compound; symmetry; system; functional; remark; result; expt.
orthorhombic ordered Mg0.25Cd0.5Zn0.25Te; Pmm2, no. 25; -; GGA-PBEsol; doubtful; "mean electronic relative permittivity 7.937; long-wavelength refractive index (mean over directions) 2.817"; -
monoclinic ordered Si0.75Ge0.25O2; P2, no. 3; -; r²SCAN; -; "mean electronic relative permittivity 3.495; long-wavelength refractive index (mean over directions) 1.869"; -
tetragonal ordered Cd0.4Zn0.6Se; I-4m2, no. 119; -; GGA-PBEsol; doubtful; "mean electronic relative permittivity 7.751; long-wavelength refractive index (mean over directions) 2.784"; -
tetragonal ordered ZnS0.25Se0.25Te0.5; P-42m, no. 111; -; GGA-PBEsol; doubtful; "mean electronic relative permittivity 8.122; mean lattice thermal conductivity at 300 K 10.71 W/(m K); lattice thermal conductivity across the c axis at 300 K 10.94 W/(m K); lattice thermal conductivity along the c axis at 300 K 10.25 W/(m K); mean lattice thermal conductivity at 300 K with a single isotope of each element 11.08 W/(m K); long-wavelength refractive index (mean over directions) 2.850"; -
In2AlGaS4; P1; -; GGA-PBEsol; doubtful; "mean electronic relative permittivity 9.798; long-wavelength refractive index (mean over directions) 3.130"; -
Ir2P2TeS; P21; -; r2SCAN+D3(BJ)-ATM; -; "mean electronic relative permittivity 14.79; long-wavelength refractive index (mean over directions) 3.846"; -
monoclinic CdBeGeS2O2; C2, no. 5; -; r2SCAN+D3(BJ); -; "mean electronic relative permittivity 4.791; long-wavelength refractive index (mean over directions) 2.189"; -
tetragonal Pb2AcNaSe4; I4/mmm, no. 139; -; GGA-PBEsol; doubtful; "mean electronic relative permittivity 12.94; long-wavelength refractive index (mean over directions) 3.597"; -
HfZrSi2O8; I-4m2; -; GGA-PBEsol; -; "mean electronic relative permittivity 4.095; long-wavelength refractive index (mean over directions) 2.024; birefringence (extraordinary less ordinary index) 0.057"; -
HfSnO4; Cmmm; -; r2SCAN+D3(BJ)-ATM; -; "mean electronic relative permittivity 4.170; long-wavelength refractive index (mean over directions) 2.042"; -
2H-AlCuO2; P63/mmc, no. 194; -3.6% biaxial strain in the (11-20) plane, other dimensions held; PBEsol+D3(BJ); -; "mean electronic relative permittivity 5.783; long-wavelength refractive index (mean over directions) 2.405"; unstrained AlCuO2 (R-3m): electronic permittivity 5.1 (single crystal, in the basal plane, fit to refractive-index dispersion from interference fringes)
tetragonal ordered HfSn0.5Ge0.5O4; I-4m2, no. 119; -; r²SCAN; -; "mean electronic relative permittivity 4.186; long-wavelength refractive index (mean over directions) 2.046; birefringence (extraordinary less ordinary index) 0.140"; -
BaCaSn2Te4; P2/m; -; GGA-PBEsol; doubtful; "mean electronic relative permittivity 12.35; long-wavelength refractive index (mean over directions) 3.514"; -
orthorhombic ordered Zn0.25Mg0.75Se0.25S0.75; Pmm2, no. 25; -; r²SCAN; -; "mean electronic relative permittivity 4.281; long-wavelength refractive index (mean over directions) 2.069"; -
monoclinic ScK2SbS4; P2/m, no. 10; -; GGA-PBEsol; -; "mean electronic relative permittivity 7.353; long-wavelength refractive index (mean over directions) 2.712"; -
MgCdZn2TeS3; Cm; -; r²SCAN; -; "mean electronic relative permittivity 5.552; long-wavelength refractive index (mean over directions) 2.356"; -
monoclinic ordered Mg0.25Zn0.25Cd0.5S0.75Se0.25; Cm, no. 8; -; r2SCAN+D4; -; "mean electronic relative permittivity 5.189; long-wavelength refractive index (mean over directions) 2.278"; -
hexagonal perovskite NiBaO3; -; +1.5% biaxial strain in the (10-10) plane; GGA-PBEsol; doubtful; "mean electronic relative permittivity 6.310; long-wavelength refractive index (mean over directions) 2.512"; -
wurtz-stannite CdAg2SiS4; -; -1.2% biaxial strain in the (010) plane; GGA-PBEsol; doubtful; "mean electronic relative permittivity 6.828; long-wavelength refractive index (mean over directions) 2.613"; -
tetragonal ordered LiI0.25Cl0.25Br0.5; I-4, no. 82; -; r²SCAN; -; "mean electronic relative permittivity 2.727; long-wavelength refractive index (mean over directions) 1.651; birefringence (extraordinary less ordinary index) 0.000"; -
monoclinic ZrAuPO5; C2/c, no. 15; -; r2SCAN+D3(BJ); -; "mean electronic relative permittivity 3.970; long-wavelength refractive index (mean over directions) 1.992"; -
cubic B4As3P; P-43m, no. 215; -; GGA-PBEsol; doubtful; "mean electronic relative permittivity 9.797; long-wavelength refractive index (mean over directions) 3.130"; -
CsRb3As4H4; P1; -; GGA-PBEsol; doubtful: it relaxed to a cell whose proportions differ from the given one's by over 8%; "mean electronic relative permittivity 5.401; long-wavelength refractive index (mean over directions) 2.324"; -
Sc3GaInN5; Imm2; -; GGA-PBEsol; doubtful; "mean electronic relative permittivity 10.14; long-wavelength refractive index (mean over directions) 3.184"; -